PtS (P42/mmc), Cl substituting for S, 1 in 16
functional: PET-OMat-S (machine-learned potential)
substitution energy: 1.18 eV

rubidium nickel chloride (P6₃/mmc), neutral missing chlorine atom, 30-atom supercell
functional: r²SCAN
net spin moment of the cell: 11 μB
largest spin moment on one atom: 1.580 μB

Cd₂HgZn₃Se₃Te₃ (P31m)
functional: PBE0
calculated band gap: 1.34 eV

hexagonal gallium(II) sulfide
functional: PBE+D3(BJ)
formation energy: -0.74 eV per atom
measured: formation enthalpy = -50 kcal/mol (298 K)

IrO2, (100) film, about 9 Å thick, with S for the outermost O
functional: GGA-PBEsol
work function: 5.39 eV

beta-germanium(IV) nitride(0001) slab (P6₃/m), film thickness 6.2 Å
functional: GGA-PBE
electron affinity: 5.12 eV

wurtzite magnesium telluride(10-10) slab, film thickness 8.0 Å
functional: r²SCAN
electron affinity: 3.08 eV

SbGa₂AlP₄ (C2)
functional: GGA-PBEsol
volume: 21.0 Å³ per atom

ZnHgCd₂Te₄ (zinc mercury cadmium telluride) (C2)
functional: GGA-PBEsol
volume: 32.6 Å³ per atom

Zr₂CN(11-20) slab (R-3m), film thickness 9.8 Å
functional: r²SCAN
remark: doubtful: it includes the strain energy of another functional's geometry
surface energy: 3.22 J/m²

4H-silicon carbide (P6₃mc), aluminum-on-silicon substitution (site 2 of 2), 1-in-16 replacement
functional: r²SCAN
lattice constant a: 3.084 Å
lattice constant c: 10.13 Å
mean distance from the doped site to its 4 nearest neighbours: 1.972 Å
change in volume per atom: 1.042 %

SnPbSeTe (P4/nmm), (100) surface, 4.4 Å film
functional: MACE-MPA-0 (machine-learned potential)
surface energy: 0.14 J/m²

ordered Ta₀.₇₅Nb₀.₂₅C (Pm-3m)
functional: GGA-PBE
formation energy: -0.64 eV per atom

ordered In₀.₅Ga₀.₅As (P1), neutral missing arsenic atom (site 6 of 6), vs. pure elements, 24 atoms/cell
functional: r²SCAN
formation energy: 2.37 eV

Na-In compound NaIn (Pm-3m), (110)-oriented surface, film thickness 10.7 Å
functional: DFT-LDA
work function: 2.31 eV

Ni-Cu-Al compound NiCuAl₃ (P-3m1)
functional: DFT-LDA
density of states within about 0.2 eV of the Fermi level: 0.187 states/eV per atom

rutile MnF2 (P42/mnm), (001) surface, 5.0 Å film
functional: CHGNet 0.3.0 (machine-learned potential)
remark: not the ground state
surface energy: 0.55 J/m²

LiNi2Sn (Fm-3m)
functional: GGA-PBE
volume: 13.6 Å³ per atom
measured: volume = 13.25 Å³/atom (diffraction)

ordered Mg₀.₅Zn₀.₅O (C2/m), neutral missing zinc atom, vs. pure elements, 48 atoms/cell
functional: GGA-PBEsol
formation energy: 4.42 eV

Li₄MgHg₂Ge (lithium magnesium mercury germanide) (R3m), (11-20)-oriented surface, film thickness 11.4 Å
functional: r2SCAN+SOC
work function: 3.64 eV

Pt₂S₂SeTe (P3m1)
functional: PBE+D3(BJ)
density of states within about 0.4 eV of the Fermi level: 0.276 states/eV per atom

C49 hafnium disilicide(110) slab (Cmcm), film thickness 7.1 Å
functional: r²SCAN
remark: doubtful: it includes the strain energy of another functional's geometry
surface energy: 1.98 J/m²

CaCdSbI (Pmm2)
functional: GGA-PBE
volume: 45.0 Å³ per atom

FeAlF₅ (iron aluminum fluoride) (Immm), (100)-oriented surface, film thickness 9.0 Å
functional: SevenNet-0 (machine-learned potential)
surface energy: 0.59 J/m²